Calculations on a (001)-oriented surface of tetragonal Ba2CuScO3Te [P4/nmm, no. 129] with HSE06, as a correction to r2SCAN+rVV10 yield an ionisation energy by HSE06 of 2.35 eV and an electron affinity by HSE06 at the most stable face of 0.26 eV.
With r²SCAN, we obtain for In4GeS3 [I4/mmm] a density of 5.89 g/cm³, an energy above competing phases of 102 meV/atom, a cohesive energy of 3.23 eV/atom and a states at Fermi level of 0.24 per eV per atom.
With band alignment (HSE06, as a correction to r2SCAN+rVV10), we obtain for a (010)-oriented surface of monoclinic ZnInGa2As3Te [Pc, no. 7] a limiting barrier from rutile TiO2 by HSE06 of -3.14 eV, a barrier for holes from rutile TiO2 by HSE06 of -3.14 eV and a barrier for electrons from rutile TiO2 by HSE06 at the most stable face of 0.92 eV.
Calculations on NbS2Cl2 [C2/m] with optB86b-vdW yield a theoretical band gap of 1.34 eV. When it is measured, the band gap is 1.89 eV (single crystal, 298 K, indirect, optical absorption).
Calculations on tetragonal RbNa2Ba2H5Br2 [I4/mmm, no. 139] with r2SCAN+U ΔSCF, scaled to measurement yield an energy of Ce³⁺'s lowest 4f-5d absorption of 3.24 eV and an energy of Ce³⁺'s 5d-4f emission of 2.62 eV.
Calculations on trigonal Na2HfP2 [P-3m1, no. 164] with HSE yield a theoretical least direct gap of 1.22 eV.
Calculations on CaSiN2 [Pbca] with HSE yield a theoretical band gap of 4.83 eV. Experimentally, CaSiN2 (Pbca) has an optical gap of 4.5 eV (at an unstated temperature, by diffuse reflectance).
Calculations on tetragonal NaMg3Ga3Te8 [P-4, no. 81] with r²SCAN yield a volume of 33.5 Å³/atom.
With r²SCAN, we obtain for orthorhombic LiY7SnSi7 [Pmmn, no. 59] a net moment of 0.00 μB/atom.
With r²SCAN, we obtain for monoclinic BaMo3O10 [P2_1/c, no. 14] a depth of the self-trapped hole's level of 2.01 eV, a hole self-trapping energy of 0.75 eV and a depth of the level of a hole self-trapped on O of 2.01 eV.
Calculations on orthorhombic K2GeP2 [Ibam, no. 72] with r2SCAN+rVV10 yield a volume of 27.9 Å³/atom.
With HSE, we obtain for rhombohedral Gd2O3 [R-3m, no. 166] a theoretical band gap of 5.13 eV. When Gd2O3 (bixbyite, Ia-3) is measured, the band gap is 5.3 eV.